Simulation summary

r²SCAN0 gives ordered Hf0.5Ti0.5SiO4 (space group I-4m2, No. 119) a calculated minimum vertical band gap of 5.239 eV.
LDA gives ZrSnSe4 (space group P-3m1, No. 164) (remark: doubtful: the gap is so narrow that the bands may be crossed or inverted) a calculated minimum vertical band gap of 0.716 eV.
HSE06 gives ordered SrZr0.5Ti0.5O3 (space group P4mm, No. 99) (on the lattice of Ba2ZrTiO6) a calculated minimum vertical band gap of 4.157 eV.
PBE0@PBE predicts that Sn2PbO3 (space group P4/nmm, No. 129) has a calculated minimum vertical band gap of 2.697 eV.
r²SCAN+D3(BJ) gives BaSrTi2O6 (space group P4/mmm) (+1% uniaxial strain along [001], other dimensions held) a calculated minimum vertical band gap of 2.424 eV. Experimentally, BaSrTi2O6 (alloy, Pm-3m) has a smallest direct gap of 3.96 eV (film, optical transmittance).
AM05 predicts that SnTiSr2O6 (space group Fm-3m, No. 225) has a calculated minimum vertical band gap of 3.146 eV.
r²SCAN+D3(BJ) gives AsGaSe2Te (space group R3m, No. 160) (remark: doubtful: the gap is so narrow that the bands may be crossed or inverted) a calculated minimum vertical band gap of 0.408 eV.
HSE06 gives SeBr4 (space group P2_12_12_1, No. 19) a calculated minimum vertical band gap of 2.223 eV.
PBE gives Hf3S4Se2 (space group Cm, No. 8) a calculated minimum vertical band gap of 0.946 eV.
GW (G0W0 from PBE) predicts that ZnHg2Te3 (space group C2, No. 5) (+2% biaxial strain in the (001) plane) has a calculated minimum vertical band gap of 1.357 eV.
PBE predicts that AlInO3 (space group R32, No. 155) (-1.5% biaxial strain in the (11-20) plane) has a calculated minimum vertical band gap of 2.654 eV.
HSE06@PBE predicts that CdGe2Br6 (space group P-3m1, No. 164) has a calculated minimum vertical band gap of 3.088 eV.
PBE gives Ge5Si9 (space group C2, No. 5) (-0.8% biaxial strain in the (001) plane) a calculated minimum vertical band gap of 0.934 eV.
HSE06 gives a sheet of AgBr a calculated minimum vertical band gap of 3.013 eV.
TPSS gives ordered Mg0.5Zn0.5O (space group P3m1, No. 156) a calculated minimum vertical band gap of 1.833 eV. Experiment gives Mg0.5Zn0.5O (alloy, P63mc) a band gap of 4.5 eV (film).
BLYP gives CaMn2Sb2 (space group P-3m1) (-2.4% biaxial strain in the (0001) plane, other dimensions held) (remark: doubtful: the gap is so narrow that the bands may be crossed or inverted) a calculated minimum vertical band gap of 0.589 eV.